DFT results

compound & symmetry & system & method & remark & ω$_{max}$(Γ) [1/cm] & experiment \\
\hline
Mg$_2$HgCdTe$_4$ & P3m1 & - & SevenNet-0 (machine-learned potential) & without LO-TO splitting & 245 & - \\
LiTlO & Pmmn & - & HSE06 & without LO-TO splitting & 579 & - \\
rutile magnesium difluoride & - & -1% equibiaxial strain in (001) & CHGNet 0.3.0 (machine-learned potential) & without LO-TO splitting & 454 & unstrained MgF2 (rutile, P42/mnm): highest zone-centre phonon = 511.2 cm⁻¹ (single crystal, 300 K, Raman spectroscopy) \\
Zr$_6$VCrMn$_8$ & I4/mmm & - & PBEsol & doubtful; without LO-TO splitting & 296 & - \\
ScZrNO$_2$ & Imma & - & MACE-MPA-0 (machine-learned potential) & without LO-TO splitting & 710 & - \\
plutonium monosilicide & F$\bar{4}$3m & - & LDA & not the ground state; without LO-TO splitting & 257 & - \\
Pb$_3$Sn$_3$Se$_2$Te$_4$ & C2/m & - & PET-MAD-S 1.6 (machine-learned potential) & without LO-TO splitting & 126 & - \\
VPt7Ge2 & I4/mmm & - & MACE-MPA-0 (machine-learned potential) & without LO-TO splitting & 235 & - \\
C$_8$H$_{20}$AsLiO$_4$ & C2/c & under 6 GPa pressure & r2SCAN+D3(BJ) & without LO-TO splitting & 3183 & - \\
Al$_3$N$_2$As & I$\bar{4}$m2 & under biaxial strain of +1.5% in the (001) plane, other dimensions fixed & PET-OMAD-S (machine-learned potential) & without LO-TO splitting & 575 & - \\
CuGaTi$_2$O$_6$ & R3 & - & PBEsol & without LO-TO splitting & 687 & - \\
α-manganous sulfate & - & -1.2% equibiaxial strain in (001) & PET-OMat-S (machine-learned potential) & without LO-TO splitting & 1170 & - \\
AuNi$_2$InSb & P3m1 & - & HSE06 & without LO-TO splitting & 238 & - \\
CdPt$_2$Al & P4/mmm & - & SevenNet-l3i5 (machine-learned potential) & without LO-TO splitting & 341 & - \\
V$_2$PtAuNi$_8$ & P$\bar{4}$m2 & - & MACE-MPA-0 (machine-learned potential) & without LO-TO splitting & 392 & - \\
C6H8O2 & C2/c & at 2 GPa & rVV10 & without LO-TO splitting & 3137 & - \\